{"compound": "Rb₂PbSnBr₆", "space_group": "P4/m", "system": "P = 4 GPa", "method": "HSEsol", "computed smallest direct gap [eV]": 0.760}
{"compound": "zincblende CdS", "space_group": "F4̄3m", "system": "+3% axial strain in the [001] direction", "method": "PW91", "volume [A^3/atom]": 26.2, "lab value": "unstrained CdS (F-43m): volume = 24.81 Å³/atom (diffraction)"}
{"compound": "wurtzite GaN", "space_group": "P63mc", "method": "GFN1-xTB (tight binding)", "lowest zone-centre optic mode frequency (negative when imaginary) [cm⁻¹]": 97.08}
{"compound": "InCl", "space_group": "Cmcm", "method": "PBEsol", "computed band gap [eV]": 0.73}
{"compound": "Ta₂Nb₂V₃N₇", "space_group": "C2/m", "system": "biaxially strained by +1.2% in the (001) plane", "method": "PBEsol", "computed band gap [eV]": 0.00}
{"compound": "CdHg₃Te₄", "space_group": "P4̄m2", "system": "+4.5% shear, axes [100] and [001]", "method": "Stillinger-Weber (force field)", "lowest zone-centre optic mode frequency (negative when imaginary) [cm⁻¹]": 37.00}
{"compound": "GaS", "system": "atomically thin sheet, -0.8% uniaxial strain along the shortest lattice vector", "method": "HSE06@PBE", "conduction band minimum below the vacuum level [eV]": 3.28}
{"compound": "HfS3", "space_group": "P21/m", "method": "PBE", "computed band gap [eV]": 1.01, "lab value": "optical gap = 1.95 eV (ZrSe3 type, diffuse reflectance spectroscopy)"}
{"compound": "wurtzite ZnS", "space_group": "P63mc", "method": "PBEsol", "remark": "without LO-TO splitting", "highest phonon wavenumber at q = 0 (without LO–TO splitting) [cm⁻¹]": 337, "lab value": "ZnS (F-43m): highest zone-centre phonon = 277 cm⁻¹ (Raman scattering at room temperature)"}
{"compound": "FePd6Au", "space_group": "P4/mmm", "system": "+1.5% biaxial strain in the (110) plane", "method": "MACE-MPA-0 (machine-learned potential)", "volume [A^3/atom]": 15.7}
{"compound": "Cd₄S₃Te", "space_group": "Amm2", "system": "+3% (010) biaxial strain, out-of-plane dimension fixed", "method": "PBE", "remark": "doubtful: the gap is so narrow that the bands may be inverted", "effective mass of electrons [mₑ]": 0.07}
{"compound": "Si2As2O", "space_group": "Cmc21", "system": "-2.25% biaxial strain in the (100) plane", "method": "HSE06@PBE", "computed band gap [eV]": 1.53}
{"compound": "SnSi₂C₃", "space_group": "I4̄m2", "method": "GW (G0W0 from PBE)", "computed band gap [eV]": 1.78}
{"compound": "CdZnTe₂", "space_group": "R3m", "method": "LDA", "C33 [GPa]": 88.10, "C44 [GPa]": 16.88, "isotropic Poisson ratio (VRH)": 0.329, "longitudinal wave velocity of the polycrystalline aggregate [km s⁻¹]": 3.545, "polycrystalline shear wave velocity [km s⁻¹]": 1.791, "Debye temperature from elastic wave velocities [K]": 192.3}
{"compound": "AlVC₂", "space_group": "P3m1", "system": "biaxially strained by +1% in the (0001) plane", "method": "PBEsol", "strain perpendicular to the (0001) plane [%]": -0.564}
{"compound": "Mn2Ni", "space_group": "I4/mmm", "method": "PBE", "remark": "not the ground state; without LO-TO splitting", "highest phonon wavenumber at q = 0 (without LO–TO splitting) [cm⁻¹]": 288}
{"compound": "51R-SiC", "system": "+0.75% axial strain in the [0001] direction", "method": "Tersoff (force field)", "strain energy E_s [meV/atom]": 0.976, "stress along the uniaxial loading direction (positive for tension) [GPa]": 4.117}
{"compound": "aragonite-type PbCO₃", "system": "biaxially strained by +2% in the (001) plane", "method": "r²SCAN+rVV10", "effective mass of electrons [mₑ]": 0.67}
{"compound": "Mo₃WS₈", "space_group": "Pmm2", "system": "biaxially strained by +1.6% in the (010) plane", "method": "PBE+D3(BJ)", "longest Mo–neighbour distance in the first coordination sphere [Å]": 2.419, "strain perpendicular to the (010) plane [%]": -0.531}
{"compound": "TaTiSi2", "space_group": "P21/m", "method": "PBE", "ρ [g/cc]": 7.821, "average nearest-neighbor distance ⟨d_NN⟩ [Å]": 2.498, "unit-cell edge length a [Å]": 5.018, "unit-cell parameter b [Å]": 3.713, "c-axis length [Å]": 6.496, "conventional unit cell angle β [degrees]": 90.10}
{"compound": "GaAl₂PAs₂", "space_group": "Cm", "system": "biaxially strained by -0.75% in the (001) plane", "method": "PBEsol", "effective mass of electrons [mₑ]": 0.33}
{"compound": "AlGaN₂", "space_group": "Cm", "method": "PBEsol", "computed band gap [eV]": 2.92}
{"compound": "HfTa3Si4", "space_group": "Pm", "method": "PET-OMAD-S (machine-learned potential)", "lowest zone-centre optic mode frequency (negative when imaginary) [cm⁻¹]": 112.4}
{"compound": "Nb₄Te₃SSe₄", "system": "atomically thin sheet, +3.2% uniaxial strain along the shortest lattice vector", "method": "PBEsol", "remark": "doubtful", "WF [eV]": 4.92}
{"compound": "cubic perovskite AlBiO₃", "space_group": "Pm3̄m", "system": "P = 2.5 GPa", "method": "r²SCAN+SOC", "computed band gap [eV]": 1.65}
{"compound": "RuPtAgAl", "space_group": "P4̄3m", "method": "r²SCAN", "remark": "doubtful: it includes the strain energy of another functional's geometry", "formation energy [eV/atom]": -0.17}
{"compound": "ZrSnSSe₃", "space_group": "P3m1", "system": "biaxially strained by +2% in the (0001) plane", "method": "CHGNet 0.3.0+D3(BJ) (machine-learned potential)", "volume [A^3/atom]": 24.2}
{"compound": "GeSi₃O₈", "space_group": "Cmmm", "system": "biaxially strained by -3% in the (010) plane", "method": "rigid-ion Morse (force field)", "volume [A^3/atom]": 8.3}
{"compound": "Pb₃HfNb₂O₉", "space_group": "Cmmm", "method": "PBEsol", "ρ [g/cc]": 9.339, "average nearest-neighbor distance ⟨d_NN⟩ [Å]": 2.181, "unit-cell edge length a [Å]": 5.787, "unit-cell parameter b [Å]": 17.12, "c-axis length [Å]": 4.056, "average of the 6 shortest interatomic distances from the Nb site [Å]": 2.019}
{"compound": "SiWO₅", "space_group": "I4mm", "system": "P = 15 GPa", "method": "PBEsol", "computed band gap [eV]": 1.76}
{"compound": "MgHg₂Zn₃Se₆", "space_group": "P31m", "method": "PET-OMat-S+D3(BJ) (machine-learned potential)", "remark": "without LO-TO splitting", "highest phonon wavenumber at q = 0 (without LO–TO splitting) [cm⁻¹]": 310}
{"compound": "Mn3GaN", "space_group": "Pm-3m", "system": "+1.6% biaxial strain in the (001) plane, other dimensions held", "method": "r²SCAN", "near-Fermi-level density of states (DOS, window half-width ≈ 0.2 eV) [states/eV per atom]": 0.595, "spin polarization near the Fermi level [%]": -41.71, "highest spin moment of any atom [Bohr magnetons]": 2.987, "lab value": "unstrained Mn3GaN (cubic, Pm-3m): ordered moment = 2.34 μB (for Mn, 4.2 K)"}